Ca3AsCl3 (Pm-3m): theory against experiment

Lattice constant a: experiment: 5.76 Å | calculated: r²SCAN 5.75 Å; GGA-PBEsol 5.691 Å